When Cu3AgCd2Si2O4Te4 (space group C2, No. 5) is calculated with hybrid DFT (HSE06), the calculated smallest direct gap is 1.774 eV.

We ran r2SCAN+D3(BJ) on Te2SbAsCl2 (space group Cm) and found that its calculated smallest direct gap is 0.913 eV.

When CrO2Cl2 (space group P2_1, No. 4) is calculated with DFT-LDA, the calculated smallest direct gap is 2.413 eV.

We ran DFT (r2SCAN) on PbSb2O6 (space group P-31m) (-1.5% biaxial strain in the (0001) plane) and found that its calculated smallest direct gap is 3.153 eV.

When MgZn6S6Se (space group R3m, No. 160) (-1% isotropic strain within the (0001) plane) is calculated with PBEsol+D3, the calculated smallest direct gap is 1.769 eV.

When unstrained Cu2SiS3 (Cc) is measured, the band gap is 2.56 eV (powder). We ran DFT (r2SCAN) on monoclinic Cu2SiS3 (under +3.6% shear between [100] and [010]) and found that its calculated smallest direct gap is 1.600 eV.

When unstrained CdIn2S4 (spinel, Fd-3m) is measured, the smallest direct gap is 2.62 eV (300 K, allowed transition, optical). When CdIn2S4 (space group R-3m) (on the lattice of CdBi2S4) is calculated with vdW-DF-C09, the calculated smallest direct gap is 0.797 eV.

When ScLaAl2O6 (space group P-3m1) is calculated with hybrid DFT (HSE06), the calculated smallest direct gap is 5.456 eV.

When Ca5Bi2O2 (space group P4/mmm, No. 123) (+3.6% isotropic strain within the (001) plane) is calculated with evGW0@r2SCAN, the calculated smallest direct gap is 2.398 eV and the median energy of the optical transitions is 5.311 eV.

We ran hybrid DFT (HSE06) on brownmillerite-type Sr2In2O5 and found that its calculated smallest direct gap is 2.299 eV.

We ran hybrid DFT (HSE06) on ZnN6 (space group C2, No. 5) (+2.4% (010) biaxial strain, out-of-plane dimension fixed) and found that its calculated smallest direct gap is 5.219 eV, its hole mass (harmonic mean over directions) is 2.120 m_e, its energy relative to the unstrained cell is 0.940 meV/atom and its mean in-plane stress, positive in tension is 0.787 GPa.

We ran ωB97X on Cu3AgTiTe4 (space group I222, No. 23) and found that its calculated smallest direct gap is 5.804 eV.

Measurements on Sb2S3 (Pnma) find a smallest direct gap of 1.72 eV (single crystal, direct, optical absorption). When Sb2S3 (space group P2_1/m, No. 11) is calculated with hybrid DFT (HSE06), the calculated smallest direct gap is 1.770 eV.

When Si2H4O2SSe (space group Pc) is calculated with MS-PBEl, the calculated smallest direct gap is 3.666 eV.

We ran DFT (PBEsol) on RbVCl6 (space group C2/m) and found that its calculated smallest direct gap is 0.739 eV.

We ran hybrid DFT (HSE06) on SrTa2P2O11 (space group Cm, No. 8) and found that its calculated smallest direct gap is 4.595 eV.

Measurements on unstrained LiAlSe2 (Pna21) find a band gap of 3.6 eV (powder, optical band gap). When LiAlSe2 (space group I-42d, No. 122) (under uniaxial strain of -1.6% in the [100] direction) is calculated with hybrid DFT (HSE06), the calculated smallest direct gap is 4.021 eV, the hole mass (harmonic mean over directions) is 0.579 m_e, the energy relative to the unstrained cell is 0.691 meV/atom and the uniaxial stress, positive in tension is -0.574 GPa.

We ran GW (G₀W₀@HSE06) on Pd2TeSeO6 (space group Cm) (+1% uniaxial strain along [010]) and found that its calculated smallest direct gap is 3.084 eV.

Experiment gives unstrained ZnV2O6 (C2/m) a smallest direct gap of 2.6 eV (powder, diffuse reflectance). We ran r2SCAN0 on brannerite-type ZnV2O6 (space group C2/m) (-1.5% biaxial strain in the (010) plane) and found that its calculated smallest direct gap is 4.595 eV.

When unstrained Al2O3 (α (sapphire), R-3c) is measured, the band gap is 8.8 eV. We ran hybrid DFT (HSE06) on θ-Al2O3 (space group C2/m) (+3.6% uniaxial strain along [100]) and found that its calculated smallest direct gap is 6.691 eV, its energy relative to the unstrained cell is 7.660 meV/atom and its uniaxial stress, positive in tension is 7.526 GPa.

When PtSnSe3 (space group C2/m, No. 12) is calculated with DD-RSH-CAM, the calculated smallest direct gap is 1.716 eV.

We ran DFT (PBEsol) on LiPAsN (space group I212121) and found that its calculated smallest direct gap is 0.789 eV.

We ran HISS on MnO3Cl (space group Cmc2_1, No. 36) (6 GPa) and found that its calculated smallest direct gap is 3.228 eV.

When CsPbGeO3F (space group P-6m2) is calculated with GW (G₀W₀@HSE06), the calculated smallest direct gap is 5.211 eV.

When C14H4S12 (space group P-1) is calculated with evGW0@PBEsol, the calculated smallest direct gap is 2.704 eV.

We ran HISS on HfPd2Se6 (space group C2/m, No. 12) (+2% isotropic strain within the (010) plane) and found that its calculated smallest direct gap is 1.288 eV.

We ran HSE06@PBE on BAlN2 (space group Pca2_1, No. 29) (+3% (001) biaxial strain, out-of-plane dimension fixed) and found that its calculated smallest direct gap is 5.630 eV.

We ran GW (G₀W₀@r2SCAN) on dolomite CaMgC2O6 (under uniaxial strain of +1.6% in the [11-20] direction) and found that its calculated smallest direct gap is 9.334 eV.

When CF2OS (space group P2_1/c, No. 14) is calculated with HSE06+D3, the calculated smallest direct gap is 5.026 eV.

We ran DFT (r2SCAN) on ordered InP0.5As0.5 (space group P-4m2, No. 115) and found that its calculated smallest direct gap is 0.525 eV.

Experimentally, unstrained SiO2 (P42/mnm) has an optical gap of 8.75 eV (single crystal, 290 K, optical absorption threshold). When SiO2 (space group Ia-3d) (+1.5% biaxial strain in the (111) plane, other dimensions held) is calculated with hybrid DFT (HSE06), the calculated smallest direct gap is 7.312 eV.

When ordered Y2Hf1.5Zr1.5O9 (space group Cm, No. 8) (5 GPa) is calculated with GW (G₀W₀@r2SCAN), the calculated smallest direct gap is 4.466 eV.